Calculated properties

Formula; Functional; Atomic volume [Å³ per atom]; observed
orthorhombic PbBaO3; r2SCAN; 16; volume = 15.44 Å³/atom (diffraction)